Compound, Space group, Theory, Volume [Å³/atom], measured
beta-strontium carbodiimide, #166, r2SCAN-L, 17.1, "volume = 17.12 Å³/atom (293 K, diffraction)"
YAuGe, #186, vdW-DF2, 23.3, volume = 20.52 Å³/atom (diffraction)
CsDyCdSe3, Cmcm, vdW-DF3-opt2, 30.7, "volume = 31.00 Å³/atom (153 K, diffraction)"
NaBa4Sb3O12, Im-3m, PBE+D3, 14.4, "volume = 14.18 Å³/atom (298 K, diffraction)"